Simulation summary

Zn₂Ni₄RhCoC₂ (space group I4/mmm, tetragonal) was studied in rev-vdW-DF2, where its average DOS within approximately ±0.2 eV of the Fermi level equals 0.718 states/eV per atom.

zinc titanium nitride (space group I4₁/amd, tetragonal) was studied in PBEsol, where its average DOS within approximately ±0.2 eV of the Fermi level equals 0.079 states/eV per atom.

Experiment gives unstrained Mn3N2 (I4/mmm) an ordered moment of 3.4 μB (for Mn, 11 K, neutron powder diffraction). Within PBEsol, manganese(II) nitride (space group I4/mmm, tetragonal) (uniaxially strained by -1.5% along [001]) (remark: not the ground state) is found to have an average DOS within approximately ±0.2 eV of the Fermi level of 0.743 states/eV per atom, an electron spin polarization in an energy window around E_F of -21.76 %, a maximum atom-resolved spin moment of 2.655 Bohr magnetons, a strain-induced change in total energy of 2.501 meV atom⁻¹ and an axial stress under uniaxial loading (tensile positive) of -5.540 GPa.

Within N12, Zr4CrCN4 (space group Imm2) is found to have an average DOS within approximately ±0.2 eV of the Fermi level of 0.343 states/eV per atom, an electron spin polarization in an energy window around E_F of -6.04 % and a maximum atom-resolved spin moment of 2.070 Bohr magnetons.

Within GAM, Zr4W (space group I4/m) (on the lattice of Ta4W) is found to have an average DOS within approximately ±0.2 eV of the Fermi level of 1.167 states/eV per atom.

PtFeRuV (space group Pmmm, orthorhombic) was studied in PBEsol (remark: doubtful), where its average DOS within approximately ±0.2 eV of the Fermi level equals 0.810 states/eV per atom, its mean Fermi speed equals 3.623 10⁵ m/s, its electron spin polarization in an energy window around E_F equals -16.28 % and its maximum atom-resolved spin moment equals 1.767 Bohr magnetons.

BiBaN₃ (space group Pm3̄m, cubic) was studied in HSE12, where its average DOS within approximately ±0.2 eV of the Fermi level equals 0.783 states/eV per atom.

Within vdW-DF-cx, Al₃Au₃Zr₂Sc (space group Amm2, orthorhombic) is found to have an average DOS within approximately ±0.2 eV of the Fermi level of 0.424 states/eV per atom.

LiNi₄Sc (space group F4̄3m, cubic) was studied in LDA, where its average DOS within approximately ±0.2 eV of the Fermi level equals 0.891 states/eV per atom.

Within r2SCAN, CrTaZrC (space group P6̄m2, hexagonal) is found to have an average DOS within approximately ±0.2 eV of the Fermi level of 0.762 states/eV per atom, an electron spin polarization in an energy window around E_F of -4.52 % and a maximum atom-resolved spin moment of 2.100 Bohr magnetons.

TiCuNS (space group R3̄m, rhombohedral) was studied in LDA, where its average DOS within approximately ±0.2 eV of the Fermi level equals 0.168 states/eV per atom.

Within r2SCAN, RhZrHf₄ (space group P4/mmm, tetragonal) (uniaxially strained by -0.5% along [001]) is found to have an average DOS within approximately ±0.2 eV of the Fermi level of 0.932 states/eV per atom, a strain-induced change in total energy of 0.221 meV atom⁻¹ and an axial stress under uniaxial loading (tensile positive) of -0.380 GPa.

Within PBEsol, trinickel silicide (space group Pm3̄m, cubic) is found to have an average DOS within approximately ±0.2 eV of the Fermi level of 0.553 states/eV per atom and a mean Fermi speed of 1.504 10⁵ m/s.

Ir₂Ti (space group Fd3̄m, cubic) was studied in r2SCAN+D3(BJ)-ATM, where its average DOS within approximately ±0.2 eV of the Fermi level equals 1.200 states/eV per atom and its structural energy difference relative to the Cmmm form equals 444.6 meV atom⁻¹.

Within LDA+U, Sn₂Mn₂Tm (space group I4/mmm, tetragonal) (in the TmMn₂Ge₂ lattice) is found to have an average DOS within approximately ±0.2 eV of the Fermi level of 1.007 states/eV per atom, an electron spin polarization in an energy window around E_F of -39.53 % and a maximum atom-resolved spin moment of 1.778 Bohr magnetons.

Within r2SCAN, WNb (space group Amm2, orthorhombic) (uniaxially strained by -0.8% along [001]) is found to have an average DOS within approximately ±0.2 eV of the Fermi level of 0.649 states/eV per atom, a strain-induced change in total energy of 0.464 meV atom⁻¹ and an axial stress under uniaxial loading (tensile positive) of -1.212 GPa.

Within PBEsol, IrW (space group Cmmm, orthorhombic) (strained +4.5% in shear between [001] and [100]) is found to have an average DOS within approximately ±0.2 eV of the Fermi level of 0.725 states/eV per atom, a mean Fermi speed of 4.320 10⁵ m/s, a strain-induced change in total energy of 16.78 meV atom⁻¹ and a shear stress component of 7.971 GPa.

Within r2SCAN, RuSi (space group P21/c) is found to have an average DOS within approximately ±0.2 eV of the Fermi level of 0.479 states/eV per atom.

SnInCu (space group F4̄3m, cubic) (uniaxially strained by +1% along [100]) was studied in r2SCAN, where its average DOS within approximately ±0.2 eV of the Fermi level equals 0.340 states/eV per atom and its mean Fermi speed equals 11.83 10⁵ m/s.

Within r2SCAN, Ni₂PtGe₄ (space group R3̄m, rhombohedral) ((0001)-plane biaxial strain: +2.4%) is found to have an average DOS within approximately ±0.2 eV of the Fermi level of 0.331 states/eV per atom, a strain-induced change in total energy of 14.56 meV atom⁻¹ and an avg. in-plane stress (+ = tension) of 6.086 GPa.

NbCo4Al3 (space group I4/mmm) (+2% biaxial strain in the (001) plane) was studied in SCAN+rVV10, where its average DOS within approximately ±0.2 eV of the Fermi level equals 0.347 states/eV per atom, its electron spin polarization in an energy window around E_F equals 33.08 % and its maximum atom-resolved spin moment equals 0.799 Bohr magnetons.

platinum(II) sulfide (space group Fm3̄m, cubic) was studied in M06-SX, where its average DOS within approximately ±0.2 eV of the Fermi level equals 0.346 states/eV per atom and its mean Fermi speed equals 14.65 10⁵ m/s.

Within LDA, TiScN (space group P6̄m2, hexagonal) (under an applied pressure of 10 GPa) (remark: doubtful: the average over energy may be far from the value at the Fermi level itself, and can even change the other way) is found to have an average DOS within approximately ±0.2 eV of the Fermi level of 0.444 states/eV per atom.

Within AM05, TaMoC2 (space group P-6m2) (+6.75% shear strain between [0001] and [11-20]) is found to have an average DOS within approximately ±0.2 eV of the Fermi level of 0.495 states/eV per atom, a mean Fermi speed of 3.825 10⁵ m/s, a strain-induced change in total energy of 26.45 meV atom⁻¹ and a shear stress component of 11.28 GPa.

lead dioxide (space group I4₁/amd, tetragonal) ((100)-plane biaxial strain: +3%) was studied in optPBE-vdW, where its average DOS within approximately ±0.2 eV of the Fermi level equals 0.772 states/eV per atom, its strain-induced change in total energy equals 13.36 meV atom⁻¹ and its avg. in-plane stress (+ = tension) equals 4.095 GPa.

Within PBEsol, InMg₇ (space group P6̄m2, hexagonal) is found to have an average DOS within approximately ±0.2 eV of the Fermi level of 0.410 states/eV per atom.

Within HSE06, AlCoRuMo (space group Pmmm, orthorhombic) (in the TaRuCoAl lattice) is found to have an average DOS within approximately ±0.2 eV of the Fermi level of 0.257 states/eV per atom, an electron spin polarization in an energy window around E_F of 42.96 % and a maximum atom-resolved spin moment of 1.846 Bohr magnetons.

Within AM05, Cu₂Ag (space group Cmcm, orthorhombic) (strained +3% in shear between [100] and [010]) is found to have an average DOS within approximately ±0.2 eV of the Fermi level of 0.300 states/eV per atom.

Within HSE06, Ga₂LaSi₂ (space group P3̄m1, trigonal) (in the LaAl₂Si₂ lattice) is found to have an average DOS within approximately ±0.2 eV of the Fermi level of 0.367 states/eV per atom.

Within r2SCAN, B2 HfNi is found to have an average DOS within approximately ±0.2 eV of the Fermi level of 0.821 states/eV per atom, a mean Fermi speed of 5.035 10⁵ m/s, an arithmetic mean of the Voigt and Reuss shear moduli of 42.40 GPa, an aggregate Young's modulus Y (VRH) of 117.0 GPa, an elastic stiffness coefficient c11 of 215.0 GPa and an elastic stiffness coefficient c12 of 136.0 GPa.

Within PBEsol, lanthanum antimonide (space group Pm3̄m, cubic) (in the LaAs lattice) is found to have an average DOS within approximately ±0.2 eV of the Fermi level of 0.967 states/eV per atom and a mean Fermi speed of 3.965 10⁵ m/s.

Within HSE06, Ta2Ru4CoNi (space group P4/mmm) is found to have an average DOS within approximately ±0.2 eV of the Fermi level of 0.601 states/eV per atom.